{"formula": "tetragonal Mg8Al", "sg": "I4/mmm", "xc": "DFT-PBEsol", "bulk modulus [GPa]": 40}
{"formula": "orthorhombic OsNi4", "sg": "Immm", "xc": "PET-OMat-S (machine-learned potential)", "volume [Å³/atom]": 11.6}
{"formula": "hexagonal FeO", "sg": "P63/mmc", "case": "magnetic configuration: parallel", "observed": "FeO (Fm-3m): ordered moment 4.03 μB (for Fe, for the composition Fe₀.₉₉O, at 8 K, by neutron diffraction, on a powder)", "xc": "HSE12", "remark": "doubtful: the run may have ended in a false, metastable or unconverged electronic or spin state", "largest spin moment on one atom [μB]": 3.751}
{"formula": "tetragonal Sc2Pt9Ga", "sg": "P4/mmm", "xc": "DFT-PBEsol", "bulk modulus [GPa]": 235}
{"formula": "monoclinic Pb5SnS5Se", "sg": "Pm", "xc": "DFT-PBEsol", "energy of formation [eV/atom]": -0.53}
{"formula": "monoclinic V9Nb2", "sg": "C2/m", "case": "pressure: 3 GPa", "xc": "vdW-DF3-opt2", "density of states within about 0.4 eV of the Fermi level [states/eV per atom]": 1.580}
{"formula": "cubic TiNb15", "sg": "Pm-3m", "case": "+2.4% biaxial strain parallel to (110)", "xc": "DFT-r2SCAN", "density of states within about 0.4 eV of the Fermi level [states/eV per atom]": 1.360, "energy relative to the unstrained cell [meV/atom]": 6.371, "mean in-plane stress, positive in tension [GPa]": 1.837}
{"formula": "orthorhombic SrAuSn2", "sg": "Cmcm", "case": "uniaxial [100] strain of +2%, laterally clamped", "xc": "vdW-DF3-opt1", "density of states within about 0.2 eV of the Fermi level [states/eV per atom]": 0.367}
{"formula": "L12 TiPt3", "sg": "Pm-3m", "case": "-3% uniaxial strain along [110]", "xc": "DFT-r2SCAN", "reflectance at 589 nm [%]": 61.69, "extinction coefficient at 589 nm": 3.913, "refractive index at 193 nm": 1.239, "extinction coefficient at 193 nm": 1.950}
{"formula": "PuAl2", "sg": "Fd-3m", "xc": "DFT-r2SCAN", "remark": "not the ground state", "net moment [μB/atom]": 1.90}
{"formula": "Cd3SnTe4", "sg": "Pm-3m", "case": "+2.25% shear strain between [110] and [001]", "xc": "CHGNet 0.3.0 (machine-learned potential)", "energy relative to the unstrained cell [meV/atom]": 0.313, "shear stress [GPa]": 0.143}
{"formula": "orthorhombic LaY2RhPd2Al3", "sg": "Amm2", "xc": "MACE-MPA-0 (machine-learned potential)", "shear modulus (Hill average) [GPa]": 32.68, "Young's modulus (Hill average) [GPa]": 86.02, "Poisson's ratio (Hill average)": 0.316, "longitudinal speed of sound in a polycrystal [km/s]": 4.395, "transverse speed of sound in a polycrystal [km/s]": 2.280, "elastic Debye temperature [K]": 275.6}
{"formula": "C12H4Cl4S4", "sg": "P21/c", "case": "at 2 GPa", "observed": "C12H4Cl4S4 (P21/c) at ambient pressure: volume 14.94 Å³/atom (123 K, diffraction)", "xc": "rVV10", "volume [Å³/atom]": 13.2}
{"formula": "LaGaSbBi", "sg": "C2221", "xc": "DFT-HSE06", "remark": "doubtful: it includes the strain energy of another functional's geometry", "energy of formation [eV/atom]": -0.78}
{"formula": "orthorhombic Ni4Ru3Al", "sg": "Pmmm", "case": "+0.75% biaxial strain parallel to (001)", "xc": "DFT-r2SCAN", "longest distance from Al to its first shell of neighbours [Å]": 2.592, "strain normal to the (001) plane [%]": -0.912}
{"formula": "tetragonal BaCdSb2", "sg": "P4/nmm", "xc": "DFT-r2SCAN", "calculated band gap [eV]": 0.00}
{"formula": "orthorhombic LaIn2O4", "sg": "Cmcm", "xc": "DFT-r2SCAN", "density [g/cm³]": 7.156, "mean distance to the nearest neighbour [Å]": 2.263, "lattice constant a [Å]": 3.403, "lattice constant b [Å]": 10.85, "lattice constant c [Å]": 10.88, "mean distance from the In site to its 6 nearest neighbours [Å]": 2.303}
{"formula": "Ba2Sc2O5", "sg": "C2/m", "xc": "DFT-r2SCAN", "energy of formation [eV/atom]": -3.41}
{"formula": "trigonal In2AlAs2Sb", "sg": "P-3m1", "case": "-1% biaxial strain parallel to (0001)", "xc": "MACE-MPA-0 (machine-learned potential)", "energy relative to the unstrained cell [meV/atom]": 1.081, "mean in-plane stress, positive in tension [GPa]": -0.736}
{"formula": "rhombohedral Ti3Nb2V2N7", "sg": "R3m", "xc": "LAK", "density of states within about 0.4 eV of the Fermi level [states/eV per atom]": 0.567}
{"formula": "hexagonal Pd2BiTe", "sg": "P-6m2", "case": "uniaxial [1-100] strain of +2.4%, laterally clamped", "xc": "DFT-HSE06", "calculated band gap [eV]": 0.00}
{"formula": "Mn2CrS6", "sg": "C2/m", "xc": "PBEsol+DMFT", "largest lasting moment of a d shell in the paramagnet [μB]": 2.841, "largest instantaneous moment of a d shell [μB]": 3.130}
{"formula": "tetragonal CsRbK2Ca4Bi4", "sg": "I4mm", "xc": "SevenNet-l3i5 (machine-learned potential)", "bulk modulus [GPa]": 15}
{"formula": "rhombohedral PtWSe4", "sg": "R-3m", "xc": "OFR2", "density of states within about 0.2 eV of the Fermi level [states/eV per atom]": 0.238}